Computed values

tetragonal LaAlO3 (I4/mcm, tetragonal) / HSE06 / calculated least direct gap 5.03 eV / calculated band gap with spin-orbit coupling 4.94 eV; vs experimental value: LaAlO3 (R-3c): band gap = 5.6 eV (single crystal, optical measurement); LaAlO3 (perovskite): band gap = 5.6 eV (d-state bandgap)